{"compound": "SbSI", "space_group": "Pnma", "method": "r²SCAN+rVV10", "quadrupole coupling size (S) [MHz]": 9.62, "highest NQR line (S) [MHz]": 5.38, "field gradient Vzz (I) [×10²¹ V/m²]": -28.3, "field gradient's asymmetry (I)": 0.77, "quadrupole coupling size (I) [MHz]": 471, "highest NQR line (I) [MHz]": 130}
{"compound": "AgZr4Se8", "space_group": "R-3m", "method": "r²SCAN+rVV10", "electrons per atom (filled shells, Ag 4d)": 9.8, "band centre from the Fermi level (filled shells, Ag 4d) [eV]": -4.28, "electrons per atom (filled shells, Zr 4d)": 2.7, "electrons per atom (filled shells, Se 4p)": 4.6, "band centre from the Fermi level (filled shells, Se 4p) [eV]": -3.52}
{"compound": "K₂S₂ (potassium sulfide)", "space_group": "P6₃/mmc", "method": "r²SCAN+rVV10", "mean electron mass [electron masses]": 0.74}
{"compound": "intermetallic Mg₃Pt₂In", "space_group": "Cmmm", "method": "r2SCAN meta-GGA", "computed band gap with spin-orbit coupling [eV]": 0.00}
{"compound": "Rb2BO2(OH)", "space_group": "Pnma", "method": "r2SCAN meta-GGA", "energy of formation [eV per atom]": -2.00}
{"compound": "CaFe3Si2", "space_group": "P6/mmm", "method": "r2SCAN meta-GGA", "permittivity at 633 nm (ε1)": -2.1, "permittivity at 633 nm (ε2)": 20}
{"compound": "Ba2CaWN4", "space_group": "Pmmn", "method": "r2SCAN meta-GGA", "mean electron mass [electron masses]": 0.81}
{"compound": "intermetallic Ru₅ZnAl₆", "space_group": "Immm", "method": "r2SCAN meta-GGA", "states at the Fermi level per eV per atom of its element (Ru 4d)": 0.34, "states at the Fermi level per eV per atom of its element (Zn 3d)": 0.008, "states at the Fermi level per eV per atom of its element (Al 3p)": 0.11}
{"compound": "intermetallic Mg₃Pd₂Au", "space_group": "P4/mmm", "method": "r2SCAN meta-GGA", "mean Bader charge (Mg) [e]": 1.59, "mean Bader charge (Pd) [e]": -1.62, "mean Bader charge (Au) [e]": -1.55}
{"compound": "Y₃WAl₃Ge₂ (yttrium tungsten aluminum germanide)", "space_group": "P6̄2m", "method": "r2SCAN meta-GGA", "elastic constant (C11) [GPa]": 158, "elastic constant (C12) [GPa]": 37.5, "elastic constant (C13) [GPa]": 71.2, "elastic constant (C33) [GPa]": 179, "elastic constant (C44) [GPa]": 84.1}
{"compound": "AgMn(IO₃)₄", "space_group": "P1̄", "method": "r²SCAN+rVV10", "volume [Å³ per atom]": 14.3, "experiment": "volume 14.87 Å³/atom (293 K, diffraction)"}
{"compound": "intermetallic Ti₂Pd₅Pt₅", "space_group": "C2/m", "method": "r2SCAN meta-GGA", "volume [Å³ per atom]": 15.0}
{"compound": "Cu₂ZrTe₂Se", "space_group": "C2/m", "method": "r2SCAN meta-GGA", "nearest neighbours (Cu–Se) [Å]": 2.45, "nearest neighbours (Zr–Se) [Å]": 2.54, "nearest neighbours (Cu–Te) [Å]": 2.57}
{"compound": "lopezite (K₂Cr₂O₇)", "method": "r2SCAN meta-GGA", "nearest neighbours (Cr–O) [Å]": 1.60, "nearest neighbours (K–O) [Å]": 2.69}
{"compound": "InF₄ (indium fluoride)", "space_group": "C2/m", "method": "r²SCAN+rVV10", "electron mass within layers [m_e]": 4.2, "electron density of states mass [m_e]": 6.3, "effective density of conduction states at 300 K [per cm³]": 4e+20, "distance to the next conduction band [eV]": 0.36, "hole density of states mass [m_e]": 42, "effective density of valence states at 300 K [per cm³]": 6.9e+21}
{"compound": "AuAs₃Te₄", "space_group": "I4/mmm", "method": "r²SCAN+rVV10", "states at Fermi level with spin-orbit coupling [per eV per atom]": 0.44}